We ran mBJ on CdMnSe2 (cadmium manganese selenide) in Pm (biaxial ε_∥ = +3%, (100) plane) and found that its largest on-site spin moment is 4.274 μ_B. We ran DFT (PBEsol) on Ti4Co7Ge6 (titanium cobalt germanide) in Im-3m (remark: doubtful) and found that its density of electronic states g(E) within roughly 0.4 eV on either side of the Fermi level is 0.613 states/eV per atom. When HfMoO5 (hafnium molybdenum oxide) in Cm (Cm-type order, 71% pairs of dissimilar atoms) is calculated with DFT (PBEsol), the formation enthalpy is -2.55 eV/atom. We ran DFT (PBE) on Mo4CoNi intermetallic in R-3m (P = 1.5 GPa) and found that its relative change in volume ΔV/V_0 is -0.883 %. Experiment gives BaS (Fm-3m) a highest zone-centre phonon of 150 cm⁻¹ (infrared reflection TO mode). We ran PW91 on rock-salt BaS in Fm-3m (remark: without LO-TO splitting) and found that its highest-frequency Γ mode without LO–TO splitting is 139 1/cm. When Cl1 F1 Sn1 in P4/nmm (fixed PbFCl cell) is calculated with AM05, the computed band gap is 2.52 eV. When Ge1 Hf2 O8 Si1 in C2/m is calculated with DFT (PBEsol), the hole effective mass (harmonic mean over directions) is 1.690 m₀. When Br1 Cs1 I1 K1 in P4mm is calculated with WC (remark: doubtful), the hole effective mass (harmonic mean over directions) is 1.416 m₀. When Fe2Pt3Co3 in P4mm (+0.8% biaxial strain in the (001) plane) is calculated with MACE-MPA-0 (machine-learned potential), the E(ε) − E(0) is 1.279 meV atom⁻¹ and the average in-plane stress (σ_xx + σ_yy)/2 (tensile > 0) is 1.873 GPa. We ran DFT (PBEsol) on C1 N2 Nb2 Ti1 in P3m1 (fixed HfNb2CN2 cell) and found that its density of electronic states g(E) within roughly 0.2 eV on either side of the Fermi level is 0.469 states/eV per atom. When ZrSnO4 in Pmn21 is calculated with DFT (PBE), the atomic volume is 12.9 Å^3/atom. When B1 In1 P2 in R3m is calculated with DFT (PBE), the formation enthalpy is 0.15 eV/atom.